Calculated properties

We ran r2SCAN on Sn2NiZnY [I-4m2, no. 119] and found that its mass density is 7.286 g/cm3, its ⟨d_NN⟩ is 2.720 Å, its cell length a is 4.251 Å, its c lattice constant is 11.36 Å and its average distance from the Sn site to its 5 nearest neighbors is 2.614 Å. When HfTa3Pt8 [Immm] is calculated with r2SCAN, the mass density is 19.26 g/cm3, the ⟨d_NN⟩ is 2.728 Å, the cell length a is 4.804 Å, the unit-cell edge length b is 8.499 Å, the c lattice constant is 9.637 Å and the average distance between Hf and its 10 nearest neighbours is 2.816 Å. When Zr2HfS3Se3 [P3m1, no. 156] is calculated with r²SCAN+rVV10, the mass density is 5.316 g/cm3, the ⟨d_NN⟩ is 2.599 Å, the cell length a is 3.717 Å, the c lattice constant is 18.12 Å and the average distance from the Hf site to its 6 nearest neighbors is 2.611 Å. When AlCs2Cl5 [I4mm, no. 107] is calculated with r2SCAN, the mass density is 2.831 g/cm3, the ⟨d_NN⟩ is 2.588 Å, the cell length a is 7.538 Å, the c lattice constant is 9.703 Å and the average distance from the Al site to its 5 nearest neighbors is 2.268 Å. When GeHgSeTe [P-6m2, no. 187] is calculated with r²SCAN+rVV10, the mass density is 5.823 g/cm3, the ⟨d_NN⟩ is 2.741 Å, the cell length a is 4.666 Å, the c lattice constant is 14.52 Å and the average distance from the Ge site to its 4 nearest neighbors is 2.801 Å. When PdNbGe [P-62m, no. 189] is calculated with PBEsol, the mass density is 9.659 g/cm3, the ⟨d_NN⟩ is 2.553 Å, the cell length a is 6.520 Å, the c lattice constant is 3.809 Å and the average distance from the Nb site to its 11 nearest neighbors is 2.866 Å. We ran r2SCAN on Ni2Mn [Fd-3m, no. 227] (remark: not the ground state) and found that its mass density is 7.923 g/cm3, its ⟨d_NN⟩ is 2.472 Å, its cell length a is 6.611 Å and its average distance from the Mn site to its 16 nearest neighbors is 2.771 Å. When AlIn3Si2S2 [C2] is calculated with r2SCAN, the mass density is 3.971 g/cm3, the ⟨d_NN⟩ is 2.451 Å, the cell length a is 13.26 Å, the unit-cell edge length b is 5.926 Å, the c lattice constant is 5.788 Å and the β angle of the conventional unit cell is 115.3 degrees. We ran r2SCAN on Cu2GaZn3 [P-4m2] and found that its mass density is 7.059 g/cm3, its ⟨d_NN⟩ is 2.465 Å, its cell length a is 4.056 Å, its c lattice constant is 5.619 Å and its average distance from the Zn site to its 4 nearest neighbors is 2.469 Å. When NaRuO3 [P21/m] is calculated with r2SCAN, the mass density is 4.830 g/cm3, the ⟨d_NN⟩ is 1.957 Å, the cell length a is 6.235 Å, the unit-cell edge length b is 3.000 Å, the c lattice constant is 6.542 Å and the β angle of the conventional unit cell is 104.8 degrees. When VW [Pm-3m, no. 221] is calculated with r2SCAN, the mass density is 13.52 g/cm3, the ⟨d_NN⟩ is 2.656 Å, the cell length a is 3.066 Å and the average distance from the W site to its 8 nearest neighbors is 2.656 Å. We ran r2SCAN on AlScIrPt [F-43m] and found that its mass density is 12.32 g/cm3, its ⟨d_NN⟩ is 2.719 Å, its cell length a is 6.280 Å and its average distance from the Al site to its 8 nearest neighbors is 2.719 Å. We ran r2SCAN on Ag2AlBSe4 [I-4] and found that its mass density is 5.418 g/cm3, its ⟨d_NN⟩ is 2.265 Å, its cell length a is 5.865 Å, its c lattice constant is 10.15 Å, its average distance between Al and its 4 nearest neighbours is 2.403 Å and its average distance between B and its 4 nearest neighbours is 2.080 Å. We ran r2SCAN on LaRu2P2 [I4/mmm] and found that its mass density is 7.522 g/cm3, its ⟨d_NN⟩ is 2.506 Å, its cell length a is 4.025 Å, its c lattice constant is 10.98 Å and its average distance from the La site to its 16 nearest neighbors is 3.334 Å. Experiment gives it a = 4.025, c = 10.662 Å (ThCr2Si2-type tetragonal, powder X-ray diffraction). When In2Au2MgCa [P-3m1, no. 164] is calculated with r2SCAN, the mass density is 8.513 g/cm3, the ⟨d_NN⟩ is 2.894 Å, the cell length a is 4.721 Å, the c lattice constant is 6.952 Å and the average distance from the Ca site to its 14 nearest neighbors is 3.373 Å. When ScLiSSe [Cc, no. 9] is calculated with HSE06, the mass density is 2.744 g/cm3, the ⟨d_NN⟩ is 2.484 Å, the cell length a is 8.261 Å, the unit-cell edge length b is 8.262 Å, the c lattice constant is 7.093 Å and the β angle of the conventional unit cell is 125.4 degrees. When RbKCu2Se2 [P-3m1] is calculated with r2SCAN, the mass density is 4.518 g/cm3, the ⟨d_NN⟩ is 2.762 Å, the cell length a is 4.172 Å, the c lattice constant is 9.985 Å and the average distance from the Cu site to its 3 nearest neighbors is 2.409 Å. When AlPt5Ge [P4/mmm, no. 123] is calculated with r2SCAN, the mass density is 16.41 g/cm3, the ⟨d_NN⟩ is 2.593 Å, the cell length a is 3.929 Å, the c lattice constant is 7.049 Å and the average distance from the Ge site to its 8 nearest neighbors is 2.528 Å. When Ga4N3Sb [Pm, no. 6] is calculated with r2SCAN, the mass density is 5.752 g/cm3, the ⟨d_NN⟩ is 2.003 Å, the cell length a is 5.267 Å, the unit-cell edge length b is 3.267 Å, the c lattice constant is 7.428 Å and the β angle of the conventional unit cell is 91.30 degrees. When CaNaP [P-62m, no. 189] is calculated with PBEsol, the mass density is 2.342 g/cm3, the ⟨d_NN⟩ is 2.885 Å, the cell length a is 7.346 Å, the c lattice constant is 4.281 Å and the average distance from the Ca site to its 15 nearest neighbors is 3.393 Å. When Al2Ga2As3P [R3m, no. 160] is calculated with r2SCAN, the mass density is 4.201 g/cm3, the ⟨d_NN⟩ is 2.420 Å, the cell length a is 3.974 Å, the c lattice constant is 38.93 Å and the average distance from the P site to its 4 nearest neighbors is 2.402 Å. We ran PBEsol on DyAlO3 [R-3c] and found that its mass density is 7.828 g/cm3, its ⟨d_NN⟩ is 1.958 Å, its cell length a is 5.259 Å and its average distance from the Dy site to its 3 nearest neighbors is 2.250 Å. When DyAlO3 (perovskite, Pnma) is measured, the density is 7.702 g/cm³ (from unit-cell volume). We ran r2SCAN on Cd2ZnBeSe4 [P-42m, no. 111] and found that its mass density is 5.321 g/cm3, its ⟨d_NN⟩ is 2.394 Å, its cell length a is 5.708 Å, its c lattice constant is 5.892 Å, its average distance between Zn and its 4 nearest neighbours is 2.477 Å and its average distance between Cd and its 4 nearest neighbours is 2.633 Å. When PdRb2Se2 [Immm, no. 71] is calculated with r2SCAN, the mass density is 4.876 g/cm3, the ⟨d_NN⟩ is 2.906 Å, the cell length a is 3.807 Å, the unit-cell edge length b is 7.666 Å, the c lattice constant is 10.16 Å and the average distance from the Se site to its 2 nearest neighbors is 2.506 Å.